First-principles data

cubic Ru7Co [Fm-3m, No. 225], +1.6% (001) biaxial strain by GFN1-xTB (tight binding) => volume 13.8 Å³/atom
Ga4Al3SbAs6 [R3m] by PBEsol+D3 (remark: doubtful: it includes the strain energy of another functional's geometry) => formation energy -0.31 eV/atom
rhombohedral SrPb3 [R-3m, No. 166] by PET-OMAD-S (machine-learned potential) => volume 30.6 Å³/atom [measured: SrPb3 (P4/mmm): volume 30.84 Å³/atom (diffraction)]
tetragonal Mo3Au2 [I4/mmm, No. 139] by GGA-PBEsol (remark: without LO-TO splitting) => highest zone-center phonon 259 cm-1
cubic Ta6IrRh [Pm-3, No. 200], lattice fixed to that of Mo6IrRh by HSE => density of states within about 0.2 eV of the Fermi level 0.309 states/eV per atom
trigonal Cr4Ge2CN [P-3m1, No. 164], spin-polarized, FM by GGA-PBEsol => formation energy -0.28 eV/atom
orthorhombic SnGeSe2 [Imma, No. 74] by optB88-vdW (remark: doubtful: it includes the strain energy of another functional's geometry) => energy relative to the R-3m order 10.62 meV/atom
cubic tetrabromosilane [I-43m, No. 217], under 2 GPa pressure by DFT-LDA => hole mass (harmonic mean over directions) 1.139 m_e
orthorhombic B3Al4As6Sb [Imm2, No. 44] by PET-OMAD-S (machine-learned potential) => volume 19.3 Å³/atom
Ag2B2S3Se [C2], C2 order with 46% unlike pairs by PET-OMat-S+D3(BJ) (machine-learned potential) => volume 16.3 Å³/atom
tetragonal bismuth oxyselenide [I4/mmm, No. 139] by HSE => calculated band gap 1.15 eV
monoclinic HfV3O8 [C2/m, No. 12] by PET-OMat-S (machine-learned potential) => bulk modulus 219 GPa
trigonal La3BiSe2 [P-3m1, No. 164], +1% (0001) biaxial strain by PET-OMAD-S (machine-learned potential) => volume 30.2 Å³/atom
cubic NaAg2AlF6 [Fm-3m, No. 225] by HSE => volume 12.8 Å³/atom
rhombohedral As2Sb2Te3 [R-3m, No. 166] by rVV10 => calculated band gap 0.00 eV
tetragonal Ti4TaAl5 [P4/mmm, No. 123], -0.8% (001) biaxial strain by r²SCAN => lattice constant a 2.790 Å, lattice constant c 20.58 Å, density 5.258 g/cm³, mean distance to the nearest neighbour 2.790 Å, shortest distance from Ta to its first shell of neighbours 2.790 Å, longest distance from Ta to its first shell of neighbours 2.883 Å
tetragonal MgHf4N5 [I4/m, No. 87] by r²SCAN => lattice constant a 7.092 Å, lattice constant c 4.470 Å, density 11.94 g/cm³, mean distance to the nearest neighbour 2.223 Å, shortest distance from Mg to its first shell of neighbours 2.222 Å, longest distance from Mg to its first shell of neighbours 2.235 Å
tetragonal Mn2NiGa3 [P4/mmm, No. 123] by LAK => density of states within about 0.2 eV of the Fermi level 0.440 states/eV per atom, spin polarisation near the Fermi level 11.14 %, largest spin moment on one atom 3.016 μB
monoclinic BiAs2InSe2Te4 [Pm, No. 6], +3% (001) biaxial strain, out-of-plane dimension fixed by DFT-LDA => calculated band gap 0.23 eV
tetragonal Sr2ScO3F [P4/nmm, No. 129] by SevenNet-l3i5 (machine-learned potential) => volume 15.6 Å³/atom
tetragonal MoCo2Ti [P4/mmm, No. 123], under 10 GPa pressure by DFT-LDA (remark: doubtful: it includes the strain energy of another functional's geometry) => enthalpy relative to the I4/mmm structure 8.68 meV/atom
tetragonal Ru3ZnSn2 [P4/mmm, No. 123], under 9 GPa pressure by SOGGA11 => calculated band gap 0.00 eV
rhombohedral Sc4PtNi2Ga [R-3m, No. 166] by HSE12s => volume 17.1 Å³/atom
Zn2MoO4 [C2/c] by GGA-PBEsol => hole mass (harmonic mean over directions) 0.306 m_e